First-principles data

GGA-PBEsol run on LuIrBe (P6_3/mmc) finished: V/N = 16 Å3/atom
r2SCAN+rVV10 run on Sc2ClF5 (Amm2) finished: V/N = 19 Å3/atom
GGA-PBE run on ringwoodite (magnesium orthosilicate) finished: V/N = 10 Å3/atom; vs observed: volume 9.36 Å³/atom (diffraction)
r²SCAN run on Cs2LiLaBi2 (P3m1) finished: V/N = 51 Å3/atom
r2SCAN+rVV10 run on Hg2SnSe4 (Pmn21) finished: V/N = 29 Å3/atom; vs observed: Hg2SnSe4 (I-4): volume 27.55 Å³/atom (diffraction)
r2SCAN+rVV10 run on CsPdBr3 (Pm-3m) finished: V/N = 29 Å3/atom
GGA-PBE run on YCI (C2/m) finished: V/N = 27 Å3/atom; vs observed: volume 24.03 Å³/atom (diffraction)
r2SCAN+U run on Cs2FeO(PO4) (Ama2) finished: V/N = 20 Å3/atom
r²SCAN run on NbMoN (P4/nmm) finished: V/N = 12 Å3/atom
r2SCAN+rVV10 run on HfAsPS2 (R3m) finished: V/N = 23 Å3/atom
r²SCAN run on GdFe4Ga2Al6 (Immm) finished: V/N = 15 Å3/atom
r2SCAN+U run on MnOF2 (C2/c) finished: V/N = 11 Å3/atom
HSE run on Na2Si2O5 (C2) finished: V/N = 14 Å3/atom; vs observed: Na2Si2O5 (P21/c): volume 13.64 Å³/atom (diffraction)
r²SCAN run on Cs2AgF5 (C2/m) finished: V/N = 20 Å3/atom
r2SCAN+D4 run on C2P8S8 (P-1) finished: V/N = 23 Å3/atom
r²SCAN run on ordered Cs0.5Na0.5H (P3_121) finished: V/N = 26 Å3/atom
r²SCAN run on NaLa2Ir (P4/mmm), no spin finished: V/N = 33 Å3/atom
r2SCAN+rVV10 run on ordered CsI0.8Br0.2 (Imm2) finished: V/N = 47 Å3/atom
GGA-PBE run on DyIr4B4 (P42/n) finished: V/N = 13 Å3/atom
r2SCAN+U run on MoPO4 (Cmcm) finished: V/N = 12 Å3/atom
r2SCAN+U run on Cs2Fe2TiO5 (P-42_1m) finished: V/N = 21 Å3/atom
r2SCAN+U run on Ag2Cr4O13 (P1) finished: V/N = 15 Å3/atom
r²SCAN run on K2Cu2ThS4 (C2/m) finished: V/N = 23 Å3/atom
r²SCAN run on La4Cu3RhO12 (P-1) finished: V/N = 12 Å3/atom